We ran HSE06 on Dion–Jacobson layered perovskite rubidium calcium tantalate and found that its computed smallest valence-to-conduction band separation at the same k-point is 4.10 eV.
We ran HSE06 on Zr8Mo4O16(NO4)(PO4)7 (P1) and found that its computed smallest valence-to-conduction band separation at the same k-point is 4.70 eV, its computed energy gap including spin-orbit interaction is 4.69 eV, its mass density is 3.33 g/cm^3 and its decomposition energy ΔEd (compound minus competing phases) is 34 meV/atom.
When Na3GeTaSi3O12 (Cc) is calculated with HSE06, the computed smallest valence-to-conduction band separation at the same k-point is 5.72 eV, the mass density is 4.08 g/cm^3 and the decomposition energy ΔEd (compound minus competing phases) is 44 meV/atom.
Experimentally, Ba2SiO4 (Pnma) has a density of 5.4 g/cm³. When beta-K2SO4-type barium orthosilicate is calculated with HSE06, the computed smallest valence-to-conduction band separation at the same k-point is 6.42 eV, the mass density is 5.43 g/cm^3 and the decomposition energy ΔEd (compound minus competing phases) is -67 meV/atom.
We ran HSE06 on InSbS4 (P2/m) and found that its computed smallest valence-to-conduction band separation at the same k-point is 1.48 eV and its computed energy gap including spin-orbit interaction is 1.12 eV.
Experiment gives LuN (Fm-3m) a smallest direct gap of 1.55 eV (optical absorption edge) and a band gap of 1.6 eV (rock-salt). We ran HSE06 on lutetium nitride (LuN) (Fm-3m) and found that its computed smallest valence-to-conduction band separation at the same k-point is 1.58 eV and its computed energy gap including spin-orbit interaction is 0.79 eV.
We ran HSE06 on Ba3GeO4 (Pmn2_1) and found that its computed smallest valence-to-conduction band separation at the same k-point is 3.59 eV.
When Li2SrPbO4 (I-42m) is calculated with HSE06, the computed smallest valence-to-conduction band separation at the same k-point is 3.09 eV and the computed energy gap including spin-orbit interaction is 3.08 eV.
When BiScO4 (Cmmm) is calculated with HSE06, the computed smallest valence-to-conduction band separation at the same k-point is 1.93 eV, the computed energy gap including spin-orbit interaction is 1.98 eV, the mass density is 6.91 g/cm^3 and the decomposition energy ΔEd (compound minus competing phases) is 50 meV/atom.
When Gd2HgO4 (C2/m) is calculated with HSE06, the computed smallest valence-to-conduction band separation at the same k-point is 3.78 eV and the computed energy gap including spin-orbit interaction is 3.70 eV.
When KC3O4N3 (P2_1/m) is calculated with HSE06, the computed smallest valence-to-conduction band separation at the same k-point is 4.38 eV.
We ran PBE0 on SrCrHf7O16 (P1) and found that its computed smallest valence-to-conduction band separation at the same k-point is 5.15 eV, its mass density is 8.75 g/cm^3 and its decomposition energy ΔEd (compound minus competing phases) is 55 meV/atom.
When Sc2HfO5 (Pnma) is calculated with HSE06, the computed smallest valence-to-conduction band separation at the same k-point is 5.02 eV, the computed energy gap including spin-orbit interaction is 5.02 eV, the mass density is 5.97 g/cm^3 and the decomposition energy ΔEd (compound minus competing phases) is 141 meV/atom.
We ran HSE06 on Mg2Hg3Se5 (I-4m2) and found that its computed smallest valence-to-conduction band separation at the same k-point is 1.09 eV.
We ran HSE06 on Ba3Sc4O9 (R-3) and found that its computed smallest valence-to-conduction band separation at the same k-point is 5.32 eV and its computed energy gap including spin-orbit interaction is 5.09 eV.
We ran HSE06 on α-copper(II) hypophosphite and found that its computed smallest valence-to-conduction band separation at the same k-point is 4.67 eV.